| formula | symmetry | theory | lattice constant a [Å] | lattice constant b [Å] | lattice constant c [Å] | density [g/cm³] | mean distance to the nearest neighbour [Å] | mean spacing of the layers [Å] | experimental value |
|---|---|---|---|---|---|---|---|---|---|
| orthorhombic hafnium pentatelluride | Cmcm, No. 63 | PBE+D3(BJ) | 3.956 | 14.26 | 13.49 | 7.127 | 2.889 | 7.130 | a = 3.971, b = 14.499, c = 13.729 Å (295 K, powder diffraction, on the paper's own axes), density 6.858 g/cm³ (X-ray lattice constants) |